DFT results

DFT-PBEsol gives ZnTiO3 (P-1, triclinic) (+2% (001) biaxial strain) a static dielectric constant ε0 of 27. In experiments on unstrained ZnTiO3 (R-3), the static permittivity is 19 (microwave dielectric resonator).
DFT-PBEsol predicts that Ti2CS (R3m, rhombohedral) (remark: doubtful: the average over energy may be far from the value at the Fermi level itself, and can even change the other way) has an average DOS within approximately ±0.2 eV of the Fermi level of 0.162 states/eV per atom.
DFT-r2SCAN predicts that Ru2Si (P-62m, hexagonal) has a lowest zone-centre optic mode frequency (negative when imaginary) of 88.30 cm^-1.
DFT-r2SCAN predicts that Al (Fm-3m, cubic) (shear strain of +2.25% between the [001] and [110] directions) has an average DOS within approximately ±0.2 eV of the Fermi level of 0.349 states/eV per atom, a mean magnitude of the group velocity on the Fermi surface of 15.37 10⁵ m/s, an orientationally averaged unscreened plasma frequency of 12.35 eV, a (ρλ)_avg over directions of 5.401 10⁻¹⁶ Ω m², a strain energy of 1.317 meV/atom and a shear stress τ of 1.249 GPa. When unstrained Al (Fm-3m) is measured, the plasma energy is 14.76 eV (Drude parameter) and the product of resistivity and mean free path is 7.6 10⁻¹⁶ Ω m² (single crystal, by Fuchs' model, residual resistivity against thickness).
BEEF-vdW predicts that TiMoS4 (R3m, rhombohedral) ([1-100] axis strained uniaxially by -2.4%) has an average DOS within approximately ±0.2 eV of the Fermi level of 0.226 states/eV per atom, a strain energy of 5.541 meV/atom and a uniaxial normal stress (compression negative) of -3.590 GPa.
DFT-HSE06 predicts that IrNi2MgB (P4/mmm, tetragonal) has an average DOS within approximately ±0.2 eV of the Fermi level of 0.113 states/eV per atom, an isotropic shear modulus μ (Hill approximation) of 91.32 GPa, a Young's modulus E in the Hill approximation of 235.7 GPa, an elastic stiffness coefficient c11 of 336.2 GPa, an elastic stiffness coefficient c12 of 79.21 GPa and an elastic stiffness coefficient c13 of 95.39 GPa.
MACE-MPA-0 (machine-learned potential) predicts that BaPdO3 (C2/m, monoclinic) has an isotropic shear modulus μ (Hill approximation) of 25.83 GPa, a Young's modulus E in the Hill approximation of 68.34 GPa, a relative energy E_rel (reference: P63mc structure) of 12.75 meV/atom, a VRH Poisson's ratio of 0.323, a vL (polycrystal) of 3.991 km/s and a shear sound speed (polycrystalline) of 2.042 km/s.
HSE06+D3(BJ) gives LiCuHfBr6 (R3) (+1.5% shear strain between [1-100] and [0001]) a lowest zone-centre optic mode frequency (negative when imaginary) of 42.03 cm^-1.